DFT results

BiSbTe3, nanosheet by GLLB-SC => directionally averaged hole effective mass (harmonic mean) 0.539 m_e
low cristobalite (silicon(IV) oxide) by GGA-PBE => cell volume per atom 14.2 Å³ per atom; vs lab value: volume 14.35 Å³/atom (diffraction)
TaNb3N4 [Pmm2] by PET-MAD-S 1.6 (machine-learned potential) (remark: doubtful: it relaxed to a cell whose proportions differ from the given one's by over 8%; without LO-TO splitting) => highest phonon wavenumber at q = 0 (without LO–TO splitting) 581 1/cm
MgSnO2, nanosheet, in-plane strain: -1%, biaxial by GGA-PBEsol (remark: doubtful) => directionally averaged hole effective mass (harmonic mean) 1.581 m_e
Pb7S5Te2 [C2/m], +1.5% axial strain in the [010] direction by GGA-PBEsol => maximum first-shell bond length around sulfur 3.069 Å, mean lateral strain ε_lat -0.491 %
platinum monogermanide [Pnma], constrained to the NiGe lattice by GGA-PBEsol => DOS within ~0.2 eV of EF 0.182 states/eV per atom
w-boron monoarsenide by PW91 => cell volume per atom 14.0 Å³ per atom; vs lab value: BAs (F-43m): volume 13.63 Å³/atom (diffraction)
SnHfPb2O6 [P4/mmm] by DFT-LDA (remark: doubtful) => directionally averaged hole effective mass (harmonic mean) 1.666 m_e